DFT results

When AgYSe$_{2}$ [R$\bar{3}$m] is calculated with rVV10 (remark: doubtful), the electron effective mass is 0.16 electron masses.
When Bi$_{3}$Se$_{4}$ [R$\bar{3}$m] is calculated with r2SCAN+D3(BJ), the lattice constant a is 4.321 Å, the lattice constant c is 37.76 Å, the density is 7.692 g/cm³, the mean distance to the nearest neighbour is 2.903 Å, the shortest distance from Bi to its first shell of neighbours is 2.850 Å and the longest distance from Bi to its first shell of neighbours is 3.170 Å. As measured, it has a = 4.29, c = 41.1 Å.
We ran DFT (PBEsol) on Ru$_{3}$TaO$_{8}$ [C2/m] (5 GPa) and found that its density of states within about 0.4 eV of the Fermi level is 0.688 states/eV per atom.
We ran mBJ on HfSi6C7 [Imm2] and found that its computed smallest direct gap is 1.654 eV.
We ran v2-sregTM on VHgS$_{2}$ [Pmc2$_{1}$] (magnetic ordering: ferromagnetic) and found that its density of states within about 0.4 eV of the Fermi level is 0.394 states/eV per atom, its spin polarisation near the Fermi level is -46.37 % and its largest spin moment on one atom is 0.675 μB.
When NaSc2SbO6 [R3] (on the lattice of NaSc2BiO6) is calculated with DFT (PBEsol), the computed band gap is 3.1 eV.
We ran DFT (PBEsol) on OsMnBaO$_{6}$ [P312] (parallel spin alignment) and found that its largest spin moment on one atom is 2.365 μB.
We ran SevenNet-0 (machine-learned potential) on KSbSe$_{2}$ [P4/mbm] and found that its formation energy is -0.6 eV per atom.
We ran DFT (PBEsol) on InPt$_{2}$Np$_{2}$ [P4/mbm] (remark: not the ground state) and found that its magnetic moment is 1.5 μB per atom.
When Ti$_{4}$Pb$_{2}$O$_{9}$F$_{2}$ [C2/m] ((010) in-plane biaxial strain of -2%) is calculated with DFT (PBEsol), the volume is 12 Å³ per atom.
When HfNbAg [I4mm] is calculated with hybrid DFT (HSE06) (remark: doubtful: it includes the strain energy of another functional's geometry), the formation energy is 0.1 eV per atom.
We ran WC on Rh$_{6}$LaGe$_{4}$ [P$\bar{6}$m2] and found that its density of states within about 0.4 eV of the Fermi level is 0.418 states/eV per atom.
When CuAgTeO$_{4}$ [I$\bar{4}$] is calculated with hybrid DFT (HSE06), the computed band gap is 0.0 eV.
When NiPt$_{2}$Fe$_{3}$Mn$_{2}$ [Pmm2] (3 GPa) is calculated with hybrid DFT (HSE06) (remark: not the ground state; doubtful: it relaxed to a cell whose proportions differ from the given one's by over 8%), the magnetic moment is 2.5 μB per atom.
We ran DFT (r2SCAN) on Al$_{2}$Ag$_{2}$La [I4/mmm] and found that its density of states within about 0.2 eV of the Fermi level is 0.555 states/eV per atom.
When Bi$_{2}$Sc$_{2}$Rb$_{2}$Te [I4/mmm] is calculated with hybrid DFT (HSE06), the computed band gap is 0.0 eV.
When AsS [Fm-3m] (at 4.5 GPa) is calculated with r2SCAN+D3(BJ), the volume is 18 Å³ per atom. As measured, AsS (P21/c) at ambient pressure has a volume of 24.92 Å³/atom (293 K, diffraction).
We ran DFT (PBEsol) on Co$_{4}$MoTi$_{5}$ [P4/mmm] ((001) in-plane biaxial strain of +0.75%) and found that its volume is 13 Å³ per atom.
When coronene (C$_{24}$H$_{12}$) (6 GPa) is calculated with M06-2X, the computed band gap is 4.7 eV. When C24H12 (P21/c) is measured, the optical gap is 2.8 eV (film, 100 nm, electron energy-loss spectroscopy).
We ran hybrid DFT (HSE06) on W2AgTe4 [P3m1] and found that its computed band gap is 0.0 eV.
When SbAlB$_{2}$P$_{4}$ [P3m1] is calculated with PET-MAD-S 1.6 (machine-learned potential), the formation energy is -0.1 eV per atom.
When Zr$_{3}$Mg$_{5}$ [I4/mmm] ((001) in-plane biaxial strain of -1.5%) is calculated with DFT (r2SCAN), the density of states within about 0.2 eV of the Fermi level is 0.931 states/eV per atom, the energy relative to the unstrained cell is 1.671 meV/atom and the mean in-plane stress, positive in tension is -0.815 GPa.
We ran GAM on NiBa$_{4}$ [Fdd2] ((001) in-plane biaxial strain of +2%) and found that its density of states within about 0.2 eV of the Fermi level is 0.947 states/eV per atom, its energy relative to the unstrained cell is 2.638 meV/atom and its mean in-plane stress, positive in tension is 0.477 GPa.
We ran r2SCAN+rVV10 on CdGeGa2O5 [P3m1] and found that its formation energy is -1.5 eV per atom.
When CoK$_{2}$Te$_{2}$ [Ibam] (magnetic ordering: ferromagnetic) is calculated with DFT (PBEsol), the density of states within about 0.4 eV of the Fermi level is 0.780 states/eV per atom, the spin polarisation near the Fermi level is -53.97 % and the largest spin moment on one atom is 1.979 μB.
When Sc$_{2}$Na$_{2}$As$_{2}$O [I4/mmm] (+3.6% [001] uniaxial strain) is calculated with optB88-vdW, the computed band gap is 0.0 eV.
We ran PET-OMat-S (machine-learned potential) on Al$_{6}$NiCu$_{3}$ [Amm2] and found that its lowest optical phonon at the zone centre (negative if imaginary) is 76.54 cm⁻¹.
We ran optB88-vdW on Pt2Al [P63/mmc] and found that its density of states within about 0.2 eV of the Fermi level is 0.301 states/eV per atom.
We ran DFT (PBEsol) on Li$_{7}$Au$_{3}$ [C2/m] (with the lattice vectors of Au$_{3}$Ag$_{7}$) and found that its bulk modulus is 24 GPa.
We ran HSE06+D3(BJ) on TiW3S4Se4 [P3m1] (remark: doubtful) and found that its computed smallest direct gap is 1.337 eV.
When ordered Cd$_{0.25}$Hg$_{0.25}$Zn$_{0.5}$Te [Pm] is calculated with PET-OMat-S (machine-learned potential), the formation energy is -0.4 eV per atom.
When delafossite ScCuO$_{2}$ [R$\bar{3}$m] is calculated with r2SCAN+D3(BJ), the electron effective mass is 0.68 electron masses.